With GGA-PBEsol, we obtain for Sr2ZrTiO6 (P4/mmm, tetragonal) (remark: doubtful) a hole mass (harmonic mean over directions) of 1.263 m_e. With PET-OMAD-S (machine-learned potential), we obtain for ZrCuPb (P63/mmc, hexagonal) ((0001)-plane biaxial strain: +1.2%) an energy relative to the unstrained cell of 3.038 meV/atom and a mean in-plane stress, positive in tension of 2.045 GPa. With GGA-PBEsol, we obtain for Zn2SnGeN4 (Pc) (+2% uniaxial strain along [100]) a longest distance from Ge to its first shell of neighbours of 1.906 Å and a mean transverse strain of -0.433 %. With PBEsol+D3, we obtain for GaAlO3 (R-3, rhombohedral) ((0001)-plane biaxial strain: +1.6%) a volume of 9.3 Å³ per atom. Calculations on Ga3PAsSb (P3m1, trigonal) with r²SCAN yield an elastic constant C44 of 38.60 GPa, a Poisson's ratio (Hill average) of 0.238, a Vickers hardness (empirical estimate) of 6.414 GPa, a longitudinal speed of sound in a polycrystal of 4.940 km/s, a transverse speed of sound in a polycrystal of 2.895 km/s and an elastic Debye temperature of 331.9 K. With rSCAN, we obtain for a two-dimensional crystal of HfNbSe3Te a theoretical band gap of 0.00 eV. Calculations on Heusler AuAgZn2 ((001)-plane biaxial strain: +2.4%) with GGA-PBEsol yield a lowest optical phonon at the zone centre (negative if imaginary) of 90.28 cm⁻¹. Calculations on α-manganous sulfate (FM) with r²SCAN (remark: doubtful) yield a lattice constant c of 6.780 Å. Measurements on MnSO4 (Cmcm) find a = 5.267, b = 8.046, c = 6.848 Å (diffraction, on the paper's own axes). With r²SCAN, we obtain for K2NiInF7 (Ima2, orthorhombic) a largest spin moment on one atom of 1.770 μB. With PET-MAD-S 1.6 (machine-learned potential), we obtain for Li2BaSrCl6 (P4/mmm, tetragonal) an energy of formation of -2.48 eV per atom. Calculations on MgCd2ZnS4 (R3m, rhombohedral) with r²SCAN yield a mean electron mass of 0.20 electron masses. Calculations on Sr2TiFeO6 (Fm-3m, cubic) with r²SCAN (remark: doubtful: the run may have ended in a false, metastable or unconverged electronic or spin state) yield a net moment of 0.25 μB per atom.